1. RhCuAl2 [P4/mmm]: MACE-MPA-0 (machine-learned potential) second-order elastic constant C44 91.28 GPa, Poisson's ratio from the Hill-averaged bulk and shear moduli 0.312, aggregate compressional wave velocity VP 5.877 km/s, transverse acoustic velocity vT in polycrystalline form 3.070 km/s, elastic Debye temperature θD 431.6 K
2. In5P4As [I-4m2], biaxial ε∥ = -0.75%, (001) plane: GGA-PBE (remark: doubtful: the gap is so narrow that the bands may be inverted) average electron effective mass 0.02 m_0
3. h-BN [P63/mmc], at 2 GPa: GFN1-xTB (tight binding) atomic volume 8.3 Å3/atom [experiment: BN (P63/mmc) at ambient pressure: volume = 9.04 Å³/atom (diffraction)]
4. K2PbSnBr6 [P4/mmm], at 1 GPa: B3LYP calculated smallest direct gap 1.639 eV
5. copper disulphide [P63/mmc]: DFT-LDA (remark: doubtful) D(E) averaged from about 0.2 eV below to about 0.2 eV above EF 0.478 states/eV per atom
6. caustic soda [P4/nmm]: HSE calculated energy gap 4.55 eV
7. InN [F-43m]: r²SCAN+D4 Voigt–Reuss–Hill shear modulus 55.11 GPa, VRH-averaged elastic modulus E 146.3 GPa, second-order elastic constant C11 179.5 GPa, second-order elastic constant C12 122.5 GPa, second-order elastic constant C44 85.53 GPa, Poisson's ratio from the Hill-averaged bulk and shear moduli 0.328
8. MgFeO2 [Pmmm]: GGA-PBE (remark: doubtful) D(E) averaged from about 0.4 eV below to about 0.4 eV above EF 0.621 states/eV per atom